Calculated properties

WC gives ZnHgAs$_{2}$P$_{2}$ (R3m, no. 160) (1/1 superlattice) a computed VBM–CBM gap of 0.00 eV.

HLE17 predicts that Sr$_{4}$AgAuO$_{4}$F$_{2}$ (C2/m, no. 12) has a computed VBM–CBM gap of 3.66 eV.

PBEsol+DMFT gives Au$_{3}$PdIn (P3m1, no. 156) a computed VBM–CBM gap of 0.00 eV.

DFT-HSE06 gives InAl$_{2}$GaAs$_{2}$Sb$_{2}$ (P1, no. 1) a computed VBM–CBM gap of 1.45 eV.

MN12-SX gives HfCu (P4/nmm, no. 129) a computed VBM–CBM gap of 0.00 eV.

rSCAN gives IrSnPb (P4/nmm, no. 129) (1/1 superlattice) a computed VBM–CBM gap of 0.00 eV.

Experimentally, CaO (Fm-3m) has a band gap of 7.0 eV. MS2 predicts that B1 CaO has a computed VBM–CBM gap of 4.04 eV.

DFT-r2SCAN gives HoCsS$_{2}$ (R$\bar{3}$m, no. 166) (remark: not the ground state; doubtful: the cell isn't fully relaxed) a computed VBM–CBM gap of 0.00 eV.

AM05 predicts that WV$_{2}$Re$_{2}$Al (Pm, no. 6) (2/2 superlattice) has a computed VBM–CBM gap of 0.00 eV.

DFT-r2SCAN gives TaMo3 (Fm-3m) a computed VBM–CBM gap of 0.00 eV.

In experiments on MgGeO3 (Pbca), the optical gap is 5.68 eV (polycrystal, 295 K, diffuse reflectance). DFT-PBEsol predicts that post-perovskite MgGeO$_{3}$ (Cmcm, no. 63) has a computed VBM–CBM gap of 2.77 eV.

evGW@r²SCAN predicts that IrSnSe (P21/c) has a computed VBM–CBM gap of 1.07 eV.

DFT-HSE06 gives Ni$_{2}$Zn$_{2}$Ge (P$\bar{3}$m1, no. 164) a computed VBM–CBM gap of 0.00 eV.

SCAN gives La$_{2}$Pd$_{2}$Ga$_{4}$SiGe (Pmm2, no. 25) (1/1 superlattice) a computed VBM–CBM gap of 0.00 eV.

BEEF-vdW gives Ca$_{3}$Zn (P4/mmm, no. 123) a computed VBM–CBM gap of 0.00 eV.

DFT-PBEsol gives Sc$_{4}$Ru$_{2}$LiCu (P4/mmm, no. 123) (1/1 superlattice) a computed VBM–CBM gap of 0.00 eV.

Experimentally, KBr (Fm-3m) has a band gap of 7.5 eV (NaCl structure, approximate value). DFT-HSE06 gives rock-salt KBr (Fm$\bar{3}$m, no. 225) a computed VBM–CBM gap of 5.63 eV.

HISS+SOC predicts that USbAsO$_{6}$ (Cm, no. 8) (1/1 superlattice) has a computed VBM–CBM gap of 3.40 eV.

DFT-HSE06 predicts that RbAuC$_{2}$ (P4/mmm, no. 123) has a computed VBM–CBM gap of 3.00 eV.

When BiTaO4 (phase not stated) is measured, the band gap is 2.6 eV. DFT-HSE06 gives BiTaO$_{4}$ (I4$_{1}$/amd, no. 141) a computed VBM–CBM gap of 4.04 eV.

DFT-HSE06 gives TiGeO$_{4}$ (Cmmm, no. 65) (1/1 superlattice) a computed VBM–CBM gap of 2.95 eV.

DFT-HSE06 predicts that BaSrO$_{4}$ (P$\bar{1}$, no. 2) (2/2 superlattice) (remark: doubtful: two programs disagree under PBEsol) has a computed VBM–CBM gap of 4.19 eV.

DFT-HSE06 predicts that HgGeBiSb (I2$_{1}$2$_{1}$2$_{1}$, no. 24) (1/1 superlattice) has a computed VBM–CBM gap of 0.00 eV.

DFT-HSE06 gives NiPdB (P4/nbm, no. 125) (2/2 superlattice) a computed VBM–CBM gap of 0.00 eV.